Calculated properties

Sn2OF5 (C2/m)
functional: HSE06 hybrid DFT
calculated band gap: 3.55 eV

Cs<sub>2</sub>Sn(NH<sub>2</sub>)<sub>6</sub> (P-3, no. 147)
functional: HSE06 hybrid DFT
calculated band gap: 4.25 eV

K2Cd3SnP4 (Cm)
functional: HSE06 hybrid DFT
calculated band gap: 0.17 eV

Ba2PtO3 (Immm)
functional: HSE06 hybrid DFT
calculated band gap: 1.69 eV

Cu<sub>2</sub>MgGeTe<sub>4</sub> (I-42m, no. 121)
functional: HSE06 hybrid DFT
calculated band gap: 0.98 eV

zincblende magnesium selenide
functional: HSE06 hybrid DFT
calculated band gap: 3.60 eV
experiment: band gap 4.0 eV (zincblende)

Gd2ZrO5 (P21/c)
functional: HSE06 hybrid DFT
calculated band gap: 5.53 eV

HfZr2N4 (Pnma)
functional: r2SCANh
calculated band gap: 1.18 eV

LiInW2O8 (C2/c)
functional: HSE06 hybrid DFT
calculated band gap: 4.61 eV

Be35WSe36 (P3m1)
functional: HSE06 hybrid DFT
calculated band gap: 1.45 eV

SrSnGeO5 (P-1)
functional: r2SCAN+rVV10
calculated band gap: 3.31 eV

Cd<sub>12</sub>Zn<sub>4</sub>Se<sub>15</sub>S (R3m, no. 160)
functional: HSE06 hybrid DFT
calculated band gap: 1.73 eV

strontium zincate (Pnma, no. 62)
functional: DD-RSH-CAM with spin-orbit coupling
calculated band gap: 5.31 eV
experiment: SrZnO2 (Pnma): band gap 3.95 eV (nanostructure, optical absorption edge)

TaV<sub>3</sub>C<sub>2</sub> (Imma, no. 74)
functional: r2SCAN+rVV10
calculated band gap: 0.00 eV

BaLaAuS<sub>3</sub> (Pnma, no. 62)
functional: r2SCAN meta-GGA
calculated band gap: 2.11 eV

NaBaIrH<sub>6</sub> (F-43m, no. 216)
functional: HSE06 hybrid DFT
calculated band gap: 4.55 eV

rhombohedral Bi2Te3 (R-3m)
functional: HSE06 hybrid DFT
calculated band gap: 0.86 eV
experiment: band gap 0.13 eV (rhombohedral tetradymite, earlier experiments)

CsLuCdTe<sub>3</sub> (Cmcm, no. 63)
functional: HSE06 hybrid DFT
calculated band gap: 2.19 eV

Cs<sub>4</sub>AuCl<sub>3</sub> (Cmmm, no. 65)
functional: r2SCAN+rVV10
calculated band gap: 3.66 eV

InGaSe<sub>2</sub> (P3m1, no. 156)
functional: an optimally tuned hybrid with spin-orbit coupling
calculated band gap: 0.96 eV

Cu<sub>2</sub>Al<sub>2</sub>Se<sub>3</sub>S (C2, no. 5)
functional: HSE06 hybrid DFT
calculated band gap: 2.46 eV

Bi<sub>12</sub>SnO<sub>20</sub> (I23, no. 197), start: r²SCAN
functional: GW (G₀W₀@r2SCAN)
calculated band gap: 3.74 eV
experiment: band gap 2.86 eV (powder, 295 K, diffuse reflectance)

CdZn<sub>3</sub>Te<sub>4</sub> (R3m, no. 160)
functional: HSE06 hybrid DFT
calculated band gap: 1.88 eV

Ag3TaSe4 (P-43m)
functional: r2SCAN meta-GGA
calculated band gap: 1.88 eV

3C-carborundum (F-43m, no. 216)
functional: an optimally tuned hybrid
calculated band gap: 2.52 eV
experiment: band gap 2.23 eV (3C)

In2SiTe (I-42d)
functional: HSE06 hybrid DFT
calculated band gap: 1.02 eV

arsenopyrite-type FeAsSe
functional: HSE06 hybrid DFT
calculated band gap: 1.72 eV
experiment: band gap 0.6 eV (arsenopyrite type, ceramic, thermal gap, from resistivity at 600-900 K, resistivity vs temperature)

Tb2MgPd2 (P4/mbm)
functional: r2SCAN meta-GGA
remark: 4f levels left out
calculated band gap: 0.00 eV

orthorhombic SrSnO3 (Pnma)
functional: DD-r2SCANH with spin-orbit coupling
calculated band gap: 4.73 eV
experiment: band gap 3.88 eV (powder, optical absorption edge)

Ga<sub>4</sub>ZrO<sub>8</sub> (C2/m, no. 12)
functional: HSE06 hybrid DFT
calculated band gap: 4.69 eV

CuAlSeS (I2<sub>1</sub>2<sub>1</sub>2<sub>1</sub>, no. 24)
functional: HSE06 hybrid DFT
calculated band gap: 2.66 eV

cubic BaZrO3 (Pm-3m)
functional: DD-r2SCANH with spin-orbit coupling
calculated band gap: 5.59 eV
experiment: band gap 5.3 eV (cubic perovskite)